Calculated properties

When Cu₇HfGeMo₃O₂₀ (space group P1) is calculated with HSE06, the E_form is -1.49 eV/atom.
When anti-Ruddlesden-Popper Sr₄Sb₂O (space group I4/mmm) is calculated with r2SCAN, the modulus of elasticity in shear is 31 GPa and the Young's modulus of elasticity is 75 GPa.
When Y₇Cu₁₆Sc₈GaTe₃₂ (space group P1) is calculated with HSEsol, the average volume per atom is 26.6 Å^3/atom.
We ran r2SCAN+rVV10 on bismuth tetratitanate (Bi₂Ti₄O₁₁) (space group C2/c) and found that its E_form is -2.81 eV/atom.
When the (010) face of CaAlB₃O₇ (space group Cmme) is calculated with r2SCAN, the surface formation energy is 1.32 J m-2.
We ran r2SCAN+rVV10 on Na₃ScIr₂Te₆ (space group C2/m) and found that its E_form is -0.78 eV/atom.
When Mn₁₅Ni₄₇BeB (space group Imm2) is calculated with PBEsol, the modulus of elasticity in shear is 100 GPa and the Young's modulus of elasticity is 258 GPa.
When lithium tellurate (Li₂TeO₄) (space group Pbcn) is calculated with r2SCAN+rVV10, the ρ_calc is 4.81 g/cm3, the energy relative to competing phases is -39 meV atom⁻¹ and the cohesive energy per atom is 4.17 eV/atom. As measured, Li2TeO4 (tetragonal, distorted inverse spinel, P4122) has a density of 4.48 g/cm³ (measured density).
When PbAsO₂I (space group Cc) is calculated with HSE06+D3, the calculated minimum vertical gap between the valence and conduction bands is 2.88 eV, the calculated energy gap including spin-orbit interaction is 2.22 eV, the ρ_calc is 6.96 g/cm3 and the energy relative to competing phases is 57 meV atom⁻¹.
We ran r2SCAN on niobium(V) oxide (Nb₂O₅) (space group I4̄m2) and found that its calculated electronic band gap is 0.16 eV. In experiments on Nb2O5 (phase not stated), the band gap is 3.49 eV (approximate).
We ran r2SCAN on CuIn₃P₂S₂ (space group P4̄m2) and found that its total magnetic moment per atom is 0.00 μB/atom.
We ran r2SCAN on the (0001) surface of CoNi2 (space group P63/mmc) (remark: on (0001), with the saddle 0.40 eV below the gas) and found that its r2SCAN activation energy for H₂S dissociation from the gas phase is 0.00 eV.
We ran r2SCAN on Hf₂Ta₄C₅ (space group C2/m) and found that its E_form is -0.87 eV/atom.
When CdGa₃₂Al₃N₃₆ (space group P3m1) is calculated with r2SCAN, the E_form is -0.68 eV/atom.
We ran r2SCAN on the (112) face of TlCuZn₁₄S₁₆ (space group P4̄m2) and found that its ionization potential is 5.31 eV.
When BiAs₃O₉ (space group Cc) is calculated with HSE06, the calculated electronic band gap is 4.59 eV.
When Ni7Ga4Si3 (space group R3) is calculated with r2SCAN, the modulus of elasticity in shear is 44 GPa and the Young's modulus of elasticity is 123 GPa.
When the (110) surface of RhPO4 (space group Imma) is calculated with r2SCAN (remark: may be polar), the surface formation energy is 1.21 J m-2.
We ran r2SCAN on the (101) surface of Ni2PtGa3 (space group P212121) (no spin) and found that its WF is 4.68 eV.
We ran PBEsol on Cu2AlTe3 (space group Cmc21) and found that its ρ_calc is 5.73 g/cm3 and its DOS at E_F is 0.42 per eV per atom.
When LaDyAl₂O₆ (space group R32) is calculated with r2SCAN (remark: 4f levels left out), the calculated electronic band gap is 5.14 eV.
We ran r2SCAN on Cu₂CdO₄ (space group P2/c) and found that its average volume per atom is 12.3 Å^3/atom.
We ran DD-r2SCANH with spin-orbit coupling on barium aluminum tantalate (Ba₂AlTaO₆) (space group Fm3̄m) and found that its calculated electronic band gap is 6.01 eV.
We ran PBEsol on In2S3 (space group R-3c) and found that its average volume per atom is 22.0 Å^3/atom. Measurements on it find a volume of 21.83 Å³/atom (diffraction).